First-principles data

With PET-MAD-S 1.6 (machine-learned potential), we obtain for TeTiO₄ (Cmmm, #65) a volume of 12.2 Å³/atom.
Calculations on Rb4GaVF12 (P-3m1) (+3% uniaxial strain along [0001]) with PET-MAD-S 1.6 (machine-learned potential) yield an energy relative to the unstrained cell of 0.909 meV/atom and a uniaxial stress, positive in tension of 0.552 GPa.
Calculations on Ti₃Nb₃Al₂C₄ (P3̄m1, #164) (+3% isotropic strain within the (0001) plane) with PBEsol yield a lattice constant a of 3.176 Å, a lattice constant c of 18.23 Å, a density of 5.468 g/cm³, a mean distance to the nearest neighbour of 2.268 Å, a shortest distance from Ti to its first shell of neighbours of 2.103 Å and a longest distance from Ti to its first shell of neighbours of 2.213 Å.
With rev-vdW-DF2, we obtain for Pt₃PdGe₂Si₂ (Pm, #6) (+0.8% axial strain in the [100] direction) a density of states within about 0.2 eV of the Fermi level of 0.254 states/eV per atom.
With PBE+D3, we obtain for Ba₃Al₂Si₂ (Immm, #71) (+1% isotropic strain within the (010) plane) a volume of 31.3 Å³/atom. When unstrained Ba3Al2Si2 (Immm) is measured, the volume is 29.86 Å³/atom (diffraction).
Calculations on ScB₂N₃ (C2/m, #12) with rev-vdW-DF2 yield a mean distance from the Sc site to its 3 nearest neighbours of 2.227 Å.
Calculations on an atomically thin sheet of HfZrTiSe₆ (under an in-plane biaxial strain of +1.5%) with HSE06 yield a calculated smallest direct gap of 1.431 eV.
Calculations on Pb2ZrHfO6 (P4mm) with vdW-DF-C09 yield a volume of 14.3 Å³/atom.
With PET-OMat-S (machine-learned potential), we obtain for C15 CaPd2 (Fd-3m) a longitudinal speed of sound in a polycrystal of 4.363 km/s, a transverse speed of sound in a polycrystal of 2.221 km/s and an elastic Debye temperature of 276.1 K.
With r2SCAN, we obtain for KBiHf₂O₆ (P4/mmm, #123) (remark: doubtful) a hole mass (harmonic mean over directions) of 1.701 m_e.
Calculations on V6SnGe (Pm-3) (+3% biaxial strain in the (001) plane, other dimensions held) with PBE yield a calculated band gap of 0.00 eV.
With PBE, we obtain for Cs2PbSnCl6 (P4/m) (-2% uniaxial strain along [110]) a calculated smallest direct gap of 1.618 eV.
With PBEsol, we obtain for Sr₂SbNbO₆ (Pmm2, #25) a calculated band gap of 0.50 eV.
With PBEsol, we obtain for ordered Hg₀.₅Zn₀.₅Te (P3m1, #156) (under uniaxial strain of +1.5% in the [0001] direction, other dimensions fixed) a mean distance to the nearest neighbour of 2.702 Å, a shortest distance from Hg to its first shell of neighbours of 2.800 Å and a longest distance from Hg to its first shell of neighbours of 2.816 Å.
Calculations on ordered Ge₀.₆₂₅Si₀.₃₇₅ (P3m1, #156) (+1% axial strain in the [112̄0] direction) with PBE yield a volume of 22.6 Å³/atom.
With vdW-DF2, we obtain for sodium metaniobate (R3c, #161) a volume of 12.8 Å³/atom. In the lab, NaNbO3 (R3c) shows a volume of 11.93 Å³/atom (84 K, diffraction).
With LDA, we obtain for ordered VSe₀.₂₅Te₁.₇₅ (P3m1, #156) (remark: doubtful: it includes the strain energy of another functional's geometry) an energy of formation of -0.33 eV/atom.
With LDA, we obtain for B2 ScRu (ε_biax = +3% in the (111) plane, all other strains zero) (remark: without LO-TO splitting) a top optical phonon of 210 cm-1.
With Stillinger-Weber (force field), we obtain for ordered ZnSe₀.₅Te₀.₅ (P3m1, #156) (+1.5% isotropic strain within the (112̄0) plane) (remark: without LO-TO splitting) a top optical phonon of 310 cm-1.
Calculations on an atomically thin sheet of NiSb₂Te₄ (under an in-plane biaxial strain of +3%) with PBEsol yield a density of states within about 0.2 eV of the Fermi level of 0.985 states/eV per atom.
Calculations on NiFe₂ (Fm3̄m, #225) with LDA yield a net moment of 2.01 μB/atom.
Calculations on ordered SnSe₀.₇₅S₀.₂₅ (Pm3̄m, #221) (+2.4% isotropic strain within the (111) plane) with SevenNet-0 (machine-learned potential) yield a volume of 27.5 Å³/atom.
Calculations on Mn₂NCl (Pm, #6) with r2SCAN+rVV10 yield a net moment of 0.00 μB/atom.
Calculations on SnGeSeTe (P4mm) (+3% uniaxial strain along [100], other dimensions held) with PBEsol yield an energy relative to the unstrained cell of 6.203 meV/atom and a uniaxial stress, positive in tension of 2.270 GPa.